compound	space group	case	theory	remark	result	experiment
Cu2CoAs2O8	P-1	-	r²SCAN+U	-	ΔE_f -1.2 eV per atom	-
niobium trialuminide	Pm-3m	-	DFT (r2SCAN)	-	incompressibility 134 GPa	-
Cu2Al2Te3Se	C2	-	Boltzmann equation in r²SCAN+rVV10	-	wave-like tunneling fraction of the lattice thermal conductivity at 300 K from the Boltzmann transport equation with r2SCAN 0.78 %; κ_L,max/κ_L,min at 300 K (r2SCAN, BTE) 1.09; lattice thermal conductivity along the least conductive direction at 300 K (BTE, r2SCAN) 8.02 W/mK; mean relative spectral width of the phonon modes at 300 K from Boltzmann transport theory at the r²SCAN level 1.31 %; r2SCAN BTE lattice thermal conductivity at 300 K, averaged over x, y and z 8.41 W/mK	-
Pt4Cu3CaO12	Im-3	-	Meep, on r²SCAN with the gap of HSE06	-	extinction ratio of the wire-grid polariser at a wavelength of 193 nm 29.3 dB; optical transmission through the wire-grid polarizer (WGP) at 193 nm 28 %	-
orthorhombic germanium(IV) sulfide(100) surface	-	-	r²SCAN+rVV10	-	specific surface energy 0.5 J/m²	-
CuMnO2	C2/m	-	r²SCAN+U, from the elastic constants	-	polycrystalline P-wave velocity V_P 5.87 km s⁻¹; v_t (polycrystal) 2.85 km s⁻¹; Debye temperature (T_D) derived from the elastic tensor 399 K	-
AlSiCN	Pmn21	-	DD-r²SCANH	-	energy by which the lowest direct gap exceeds the band gap with the DD-r2SCANH functional 0.78 eV	-
lanthanum fluoride sulfide	P4/nmm	-	r²SCAN+rVV10	-	volume 19 Å³ per atom	volume = 19.09 Å³/atom (diffraction)
Ga6Ba5O14	P21/c	-	DFT (r2SCAN)	-	net spin moment 0.0 Bohr magnetons per atom	-
Ni3P3O11	P21/c	-	hybrid DFT (HSE06)	-	calculated bandgap energy 1.8 eV	-
Mn2ScO6	P42/mnm	temperature: 300	Boltzmann equation in PET-OMat, on a structure that the potential relaxed and DFT didn't	without scattering by electrons or spins	MLIP-BTE κ_l ∥ b at 300 K 9.34 W/mK; phonon thermal conductivity along the c axis at 300 K from the BTE with an ML potential 11.08 W/mK	-
K2Cu9CdV6O26	Pm	-	r²SCAN+U	the magnetic order is undecided	largest local moment 0.73 Bohr magnetons; magnetic polarization J 0.02 T; energy gain of the FM state over the most stable alternative spin configuration -8 meV per magnetic atom	-
Cs5Te3(121) surface	I4/m	-	DFT (r2SCAN)	-	ionization potential (IP) 2.8 eV	-
Y2CS	R-3m	-	hybrid DFT (HSE06)	-	calculated E_g (direct) 0.75 eV; ρ 4.87 g/cc; formation energy with respect to competing phases -45 meV atom⁻¹	-
InCu2Y2	P4/mbm	-	DFT (r2SCAN)	-	net spin moment 0.0 Bohr magnetons per atom	-
MgIrF6	R-3	-	hybrid DFT (HSE06)	-	calculated bandgap energy 2.1 eV	-